| formula | symmetry | system | theory | remark | result | observed |
|---|---|---|---|---|---|---|
| MgZnO2 | C2/m | at 5 GPa | HSEsol | - | computed lowest direct bandgap 4.355 eV | MgZnO2 (alloy, P63mc): band gap = 4.5 eV (film) |
| Sr2BiSb2 | Immm | - | HSE | - | enthalpy of formation -0.9 eV/atom | - |
| BaCdH2O2F2 | Pm | - | r²SCAN+D3(BJ)-ATM | - | me* 0.47 m_0 | - |
| SrMgAgSn2 | I-4m2 | uniaxial ε_[001] = +3%, ε⊥ = 0 | SevenNet-l3i5 (machine-learned potential) | without LO-TO splitting | ω_max(Γ) 195 cm-1 | - |
| CsAg5Bi2 | P3m1 | - | HSE03 | - | computed band gap 0.0 eV | - |
| Ta2Nb2AsN3 | Pmm2 | +0.8% biaxial strain in the (001) plane | GGA-PBEsol | without LO-TO splitting | ω_max(Γ) 542 cm-1 | - |
| YZrIn2 | Fm-3m | - | HSE | - | enthalpy of formation -0.3 eV/atom | - |
| LaMg2Cu2 | I4/mmm | - | MS1 | doubtful: the cell isn't fully relaxed | DOS within ~0.2 eV of EF 0.640 states/eV per atom | - |
| Cd3PCl3 | Pm | - | RS-DDH | - | computed lowest direct bandgap 2.847 eV | - |
| Sb2O2Se | I4/mmm | - | r²SCAN | - | enthalpy of formation -0.9 eV/atom | - |
| IrPt | R-3m | - | TPSS | - | DOS within ~0.2 eV of EF 1.339 states/eV per atom; mean magnitude of the group velocity on the Fermi surface 4.822 10⁵ m/s | - |
| TiGaAl2 | I4/mmm | at the lattice parameters of ZrGaAl2 | DFT-LDA | - | DOS within ~0.2 eV of EF 0.409 states/eV per atom; mean magnitude of the group velocity on the Fermi surface 5.118 10⁵ m/s | - |